First-principles data

Task: estimate the PET-MAD-S 1.6 (machine-learned potential) result for monoclinic In$_{3}$Ga$_{3}$Sb$_{2}$As$_{3}$P (space group Cm).
Answer: bulk modulus B$_{0}$ 55 GPa

Task: estimate the vdW-DF3-opt1 result for rhombohedral HfSeH$_{2}$ (space group R-3m) (-3% equibiaxial strain in (0001)) (remark: without LO-TO splitting).
Answer: ω$_{max}$(Γ) 1520 cm⁻¹

Q: What does AFQMC give for rock-salt AgI?
A: The mean atomic volume is 28.1 Å3/atom.
Experiment gives AgI (P6mm) a volume of 34.45 Å³/atom (diffraction).

Q: What does WC give for monoclinic CdBi$_{2}$Te$_{2}$Se$_{2}$ (space group C2) (remark: doubtful: it includes the strain energy of another functional's geometry)?
A: The E$_{f}$ is -0.18 eV/atom.

Task: estimate the r²SCAN result for BaCaSe2 (space group P63/mmc).
Answer: ρ$_{calc}$ 4.500 g/cm3, average nearest-neighbor distance 3.084 Å, a-axis lattice constant 4.385 Å, unit cell dimension c 14.86 Å and mean distance d$_{avg}$ of the 6 nearest atoms from the Se site 3.145 Å

Task: estimate the r2SCAN+D3(BJ) result for monoclinic GaAl$_{3}$As$_{2}$PSb (space group Cm).
Answer: directionally averaged hole effective mass (harmonic mean) 0.241 m₀ and energy relative to the composition-weighted average of GaAl$_{3}$P$_{3}$Sb and GaAl$_{3}$As$_{3}$Sb in their R3m forms 2.529 meV per atom

Task: estimate the r²SCAN result for trigonal In$_{3}$GaAl$_{2}$As$_{6}$ (space group P3m1).
Answer: mean atomic volume 25.6 Å3/atom

Q: What does optB86b-vdW+U give for hexagonal CaAuGe (space group P-6m2) (in the BaAuGe lattice)?
A: The computed band gap is 0.00 eV.

Task: estimate the r²SCAN result for CdSn3Te4 (space group P4/mmm).
Answer: ρ$_{calc}$ 6.512 g/cm3, average nearest-neighbor distance 3.104 Å, a-axis lattice constant 4.452 Å, unit cell dimension c 12.60 Å and mean distance d$_{avg}$ of the 6 nearest atoms from the Te site 3.148 Å

Q: What does TASK give for tetragonal AgInAt$_{4}$ (space group I-4) (+1.6% equibiaxial strain in (001))?
A: The computed minimum direct energy gap is 2.428 eV.

Q: What does HSE06 give for hexagonal Cu$_{6}$AlGe (space group P-6m2)?
A: The DOS near E$_{F}$ (about ±0.2 eV) is 0.244 states/eV per atom.

Task: estimate the PET-OMat-S+D3(BJ) (machine-learned potential) result for rhombohedral Zn$_{7}$S$_{2}$Se$_{2}$Te$_{3}$ (space group R3m).
Answer: Voigt–Reuss–Hill shear modulus 25.46 GPa, aggregate Young's modulus Y (VRH) 66.50 GPa, elastic tensor component C$_{11}$ 96.72 GPa, elastic tensor component C$_{12}$ 38.11 GPa, elastic tensor component C$_{13}$ 33.87 GPa and elastic tensor component C$_{33}$ 109.1 GPa